zinc blende cadmium(II) telluride, under +4.5% shear between [001] and [110] / PET-OMat-S (machine-learned potential) (remark: without LO-TO splitting) / highest phonon wavenumber at q = 0 (without LO–TO splitting) 132 cm^-1; vs experiment: unstrained CdTe (F-43m): highest zone-centre phonon 141 cm⁻¹ (Raman scattering)